DFT results

tetragonal Ni3Sn in I4/mmm, -1% equibiaxial strain in (110) / r2SCAN+rVV10 / average volume per atom 12.3 Å3/atom [experiment: unstrained Ni3Sn (Fm-3m): volume = 13.37 Å³/atom (diffraction)]
rhombohedral ordered Cs0.5Li0.5H in R3m / DFT-HSE06 / theoretical band gap 3.34 eV
tetragonal La6MnZnN2 in I4/mmm / MACE-MPA-0 (machine-learned potential) / Debye temperature from elastic constants 217.4 K
PbSiGe2 in C2/m / PET-OMAD-S (machine-learned potential) / average volume per atom 26.0 Å3/atom
trigonal Pd2In3 in P-3m1 / WC / average volume per atom 20.0 Å3/atom
trigonal Sn2TiTe6 in P-3m1 / r2SCAN+D3(BJ) / average volume per atom 30.8 Å3/atom
SrZnP in C2/m / PBEsol+D3(BJ) / theoretical smallest valence-to-conduction band gap at the same k-point 0.756 eV
orthorhombic ordered YSc0.5In0.5N2 in Pmmm / DFT-PBEsol / CBM effective mass 0.21 m_0
OsNO2F6 in Cmmm, at 6 GPa / DFT (LDA) (remark: doubtful: differences from other cells or methods may come from unequal k-meshes, smearings or other settings) / largest single-site spin moment (m_max) 1.876 μ_B
cubic Hf3MoC4 in Pm-3m / DFT-r2SCAN / volumetric mass density 11.91 g/cm^3 / nearest-neighbor distance averaged over all atoms 2.279 angstrom / cell parameter a 4.559 angstrom / mean distance between the molybdenum site and the 6 closest atoms 2.279 angstrom
Sr2CdBr6 in P-31m, at 1.5 GPa / rVV10 / lowest Γ-point phonon frequency excluding acoustic modes (imaginary reported as negative) -29.02 1/cm
tetragonal Cr6AlSi in P4/mmm / DFT-r2SCAN (remark: doubtful) / lowest Γ-point phonon frequency excluding acoustic modes (imaginary reported as negative) 179.7 1/cm